First-principles data

PbLaFe2O6 [R32] was studied in AM05, where its density of states within about 0.2 eV of the Fermi level equals 0.361 states/eV per atom, its spin polarisation near the Fermi level equals -51.66 % and its largest spin moment on one atom equals 2.686 μB.
Measurements on HfO2 (P21/c) find a volume of 11.53 Å³/atom (diffraction). Within DFT-PBE, rutile HfO₂ [P4₂/mnm, tetragonal] is found to have a volume of 12.8 Å³/atom.
In the lab, unstrained GeMgO3 (Pbca) shows an optical gap of 5.68 eV (polycrystal, 295 K, diffuse reflectance). GeMgO₃ [C2/m, monoclinic] (-1.5% biaxial strain in the (001) plane) was studied in HSE06@PBE, where its calculated smallest direct gap equals 4.620 eV.
Within RPBE, CaO₆PbTi₂ [P4/mmm, tetragonal] is found to have a volume of 12.4 Å³/atom.
When In (I4/mmm) is measured, the volume is 25.49 Å³/atom (diffraction). Within DFT-PBE, In [Im3̄m, cubic] is found to have a volume of 27.8 Å³/atom.
Within DFT-r2SCAN, Co₂GeSi [P2₁, monoclinic] (+2.4% uniaxial strain along [001]) is found to have an energy relative to the unstrained cell of 4.427 meV/atom and a uniaxial stress, positive in tension of 5.075 GPa.
Within DFT-r2SCAN, La₂Si₃Y₂ [P6̄m2, hexagonal] (at 4.5 GPa) is found to have a calculated band gap of 0.00 eV.
Ag [Im-3m] was studied in PBE+D3, where its density of states within about 0.2 eV of the Fermi level equals 0.282 states/eV per atom and its mean Fermi velocity equals 13.74 10⁵ m/s.